Simulation summary

As measured, Zn2Y (Imma) has a formation enthalpy of -143.8 kJ/mol (powder, 298 K, zinc vapour pressure by dew point).
Task: estimate the GGA-PBEsol result for Zn2Y (Imma).
Answer: formation energy per atom -0.4 eV per atom

Q: What does GGA-PBEsol give for LaScCu2O2Te2 (P4mm) (on the lattice of YScCu2O2Te2)?
A: The mean NN distance is 2.380 Å and the average of the 4 shortest interatomic distances from the La site is 2.341 Å.

Task: estimate the r²SCAN+D3(BJ) result for Sn3STe2Se3 (P1) (remark: doubtful: it relaxed to a cell whose proportions differ from the given one's by over 8%).
Answer: bulk elastic modulus 30 GPa

Q: What does GGA-PBEsol give for GaIn2Zr3 (P4/mmm)?
A: The (ρλ)_ab is 9.142 10⁻¹⁶ Ω m², the ρ_0λ along c is 32.86 10⁻¹⁶ Ω m², the Poisson's ratio (Hill) is 0.290, the polycrystalline longitudinal sound velocity is 4.770 km s⁻¹, the polycrystalline transverse sound velocity is 2.596 km s⁻¹ and the elastic Debye temperature θ_D is 316.4 K.

Task: estimate the r²SCAN result for Pt2NbTa7 (Amm2).
Answer: ρ_calc 16.68 g/cm^3, mean NN distance 2.779 Å, lattice parameter a 3.571 Å, b-axis lattice constant 4.379 Å, c 22.28 Å and mean nearest-neighbour (NN) distance of niobium for a coordination number of 14 3.073 Å

Q: What does LDA give for Cu2B2S3Se (C2) (+1% biaxial strain in the (001) plane)?
A: The calculated energy band gap is 1.5 eV.

Q: What does r²SCAN give for Li2Ba2ZrSeS4 (C2/m)?
A: The maximum zone-centre vibrational frequency of the computational cell is 415.0 cm-1 and the ΔE_mix vs. C2/m Li2Ba2ZrS5 and C2/m Li2Ba2ZrSe5 is 5.456 meV atom⁻¹.

Q: What does MACE-MPA-0 (machine-learned potential) give for AlNi2Ta (Immm)?
A: The mean atomic volume is 13 Å3/atom.